Simulation summary

Compound; Space group; Method; Remark; Formation energy from the elements [eV atom⁻¹]; lab value
ordered Si₀.₅Ge₀.₁₂₅Sn₀.₃₇₅; Cm, monoclinic; PET-OMat-S (machine-learned potential); -; 0.15; -
ScZn3C2; P6/mmm; PBEsol; -; 0.66; -
GaInO₃; R3c, rhombohedral; MACE-MPA-0 (machine-learned potential); -; -1.83; -
Zr4C3N; Pm-3m; PBE; doubtful: it includes the strain energy of another functional's geometry; -1.17; -
MgO; Fm-3m; PBE+D3(BJ); -; -2.75; formation enthalpy = -601.7 kJ/mol, or -3.118 eV/atom (NaCl type, 298 K)
RuAl; R-3m; PET-OMat-S (machine-learned potential); -; -0.35; RuAl (Pm-3m): formation enthalpy = -109 kJ/mol (calorimetry)
Li₃FeNi₂O₆; C2/m, monoclinic; PBE+U; -; -1.66; -
Li₂Zn₂GaSb; Pm, monoclinic; SevenNet-l3i5 (machine-learned potential); -; -0.28; -
Mg₂Sn₂S₃Se; Pm, monoclinic; PBEsol; -; -0.88; -
AlGaPAs; I2₁2₁2₁, orthorhombic; PBEsol; -; -0.42; -
baddeleyite-type HfO₂; -; LDA; -; -3.90; formation enthalpy = -1144.7 kJ/mol (monoclinic, 298 K)
GeSi4C5; Imm2; PBEsol; -; -0.14; -
Sn3S2Se4; P-3m1; r2SCAN+D3(BJ); -; -0.48; -
Mo3Mn2NiB; Fd-3m; PBE; -; -0.03; -
Mg₂Co₃O₅; I4̄m2, tetragonal; PBEsol; -; -1.46; -
Sr₆CN₂Te; P4/mmm, tetragonal; PBE; doubtful: it includes the strain energy of another functional's geometry; -0.34; -
Ga₃P₂As; Cm, monoclinic; r2SCAN; -; -0.48; -
Al₃GaN₂As₂; Fmm2, orthorhombic; PET-OMAD-S (machine-learned potential); -; -0.51; -
BaMnCu2; P4/mmm; PBE; doubtful: it includes the strain energy of another functional's geometry; 0.32; -
Ti₂NbVN₄; C2/m, monoclinic; PBEsol; -; -1.59; -
SnGe₆SeTe₆; Cm, monoclinic; r2SCAN; doubtful: it includes the strain energy of another functional's geometry; -0.07; -
Fe₃InO₆; R3, rhombohedral; PBEsol; doubtful: it includes the strain energy of another functional's geometry; -1.31; -
cubic PbHfO3; Pm-3m; MS2; -; -2.48; -
CdZnS2; P3m1; PET-MAD-S 1.6+D3(BJ) (machine-learned potential); -; -0.92; -
gamma-MoC; P6̄m2, hexagonal; LAK; -; -0.13; formation enthalpy = -8.4 kJ/mol (simple hexagonal, 298 K)
Sc₂In₃GaN₆; P4mm, tetragonal; PBEsol; doubtful: it includes the strain energy of another functional's geometry; -0.76; -
Ce₂YLuO₆; P3m1, trigonal; SevenNet-l3i5 (machine-learned potential); -; -3.39; -
SmMn₄Cu₅Si₄; I4/mcm, tetragonal; PBE; -; -0.25; -
FePt3B4; Pm; PET-OMat-S (machine-learned potential); -; 0.00; -
Nb₂MnRu₅C₂; P4/mbm, tetragonal; PBE; -; -0.04; -
BiRuO3; R3c; r2SCAN; doubtful: it includes the strain energy of another functional's geometry; -1.08; -
CuGe₂HfO₅; P3m1, trigonal; rVV10; -; -1.67; -